Simulation summary

Task: estimate the PBEsol+D3 result for K2NiF4-type Ca2GeO4 in I4/mmm (+1.5% biaxial strain in the (100) plane, other dimensions held).
Answer: theoretical lowest direct bandgap 3.334 eV

Q: What does HSE06+D3 give for monoclinic benzene (C6H6) in No. 14 (biaxial ε_∥ = +3%, (001) plane)?
A: The theoretical lowest direct bandgap is 5.413 eV, the E_strain is 0.174 meV atom⁻¹ and the mean biaxial stress (tension positive) is 0.279 GPa.

Task: estimate the r2SCAN0 result for perovskite-type rubidium tantalate.
Answer: theoretical lowest direct bandgap 4.912 eV

Q: What does HSEsol give for K2NiF4-type Ba2ZrO4?
A: The theoretical lowest direct bandgap is 4.727 eV and the 50th-percentile optical transition energy is 9.982 eV.

Task: estimate the DSH result for C12H16CdN2S8 in No. 12 (biaxial ε_∥ = +0.8%, (010) plane).
Answer: theoretical lowest direct bandgap 3.659 eV

Measurements on HfO2 (P21/c) find a smallest direct gap of 5.61 eV (monoclinic, powder, 300 K, diffuse reflectance).
Task: estimate the HSE06 hybrid DFT result for monoclinic HfO2 in P21/c.
Answer: theoretical lowest direct bandgap 5.773 eV and m_h* (harmonic average over directions) 2.417 m₀

Q: What does mBJ give for Y3Sc3Ta2O14 in No. 5 (at the lattice parameters of Y3Lu3Ta2O14)?
A: The theoretical lowest direct bandgap is 4.765 eV.

Q: What does HSE06 hybrid DFT give for ilmenite-type ZnGeO3 in R-3 (-2.25% biaxial strain in the (11-20) plane)?
A: The theoretical lowest direct bandgap is 4.691 eV and the 50th-percentile optical transition energy is 12.52 eV.

Task: estimate the PBE0 result for Na2CdSiSe4 in No. 121.
Answer: theoretical lowest direct bandgap 3.271 eV

Task: estimate the mBEEF result for C10H10At2N2Pd in No. 12.
Answer: theoretical lowest direct bandgap 1.825 eV

Task: estimate the PBE0 result for C12H6N2O2S in No. 14.
Answer: theoretical lowest direct bandgap 4.086 eV

Task: estimate the evGW0@PBEsol result for Rb2CuAuCl2Br4 in No. 139 (at p = 0.5 GPa).
Answer: theoretical lowest direct bandgap 1.084 eV

Q: What does HSE06 hybrid DFT give for Na2AgBi3ZrS8 in No. 12?
A: The theoretical lowest direct bandgap is 2.345 eV.

Q: What does GGA-PBEsol give for Zn2PbSe4 in No. 82 (remark: doubtful: the gap is so narrow that the bands may be crossed or inverted)?
A: The theoretical lowest direct bandgap is 0.063 eV.

Task: estimate the HSEsol result for a freestanding sheet of Pb4Se3Te.
Answer: theoretical lowest direct bandgap 1.533 eV

Measurements on AgGaS2 (I-42d) find a band gap of 2.7 eV (77 K, photoluminescence excitation).
Task: estimate the DFT-LDA result for chalcopyrite AgGaS2 in I-42d.
Answer: theoretical lowest direct bandgap 0.871 eV